DFT results

Crystal	Symmetry	System	observed	Functional	Average volume per atom [Å^3/atom]
AcOI	P4/nmm	-	-	r2SCAN+rVV10	27.8
BiTeI$_6$	R3	-	-	rev-vdW-DF2	41.6
BaAcAl$_6$H	Pm	-	-	DFT-r2SCAN	22.3
LiZr$_2$Te$_3$	P6$_3$/mmc	-	-	r2SCAN+rVV10	24.2
CsBeBN2	Pmc21	-	-	r2SCAN+rVV10	14.5
CeNi$_4$Cd	F-43m	-	volume = 14.72 Å³/atom (diffraction)	DFT-r2SCAN	14.3
Y$_2$RuAl	Fm-3m	-	-	DFT-r2SCAN	21.5
YBiO$_2$S	P3m1	-	-	HSE06+D3	16.8
orthorhombic perovskite ScAlO$_3$	-	-	volume = 9.30 Å³/atom (diffraction)	PBE0	9.2
BaNiSi	Pnma	-	-	DFT-r2SCAN	24.6
NbSe$_2$Br$_2$	C2/m	-	volume = 25.58 Å³/atom (293 K, diffraction)	r2SCAN+rVV10	25.7
HfPtGe	Pnma	-	-	DFT-r2SCAN	16.8
ordered Hf$_{0.5}$Zr$_{0.5}$Ge	P2$_1$/m	-	-	DFT-r2SCAN	18.5
CsIn$_3$Br$_4$	Pmmn	-	-	r2SCAN+rVV10	34.8
CuAlSeS	Pmc2$_1$	-	-	r2SCAN+rVV10	19.7
zincblende ZnS	F-43m	-	volume = 19.84 Å³/atom (diffraction)	DFT-r2SCAN	19.6
Eu$_2$NH$_2$	P-3m1	-	-	DFT-r2SCAN	14.9
SrBi2O6	P-31m	-	volume = 15.77 Å³/atom (diffraction)	r2SCAN+rVV10	15.8
Ag	Fm-3m	no spin	Ag (Fm-3m): volume = 17.05 Å³/atom (293 K, diffraction)	r2SCAN+rVV10	16.9
Pb$_2$WO$_5$	C2/m	-	-	DFT-r2SCAN	17.6
Pt3Si	I4/mcm	-	-	DFT-r2SCAN	14.7
ZrNbSb	I4/mmm	-	-	DFT-r2SCAN	21.2
orthorhombic MgSiN2	Pna21	-	-	DFT-r2SCAN	10.6
MoAl3	Immm	-	MoAl3 (Cm): volume = 15.11 Å³/atom (diffraction)	DFT-r2SCAN	15.0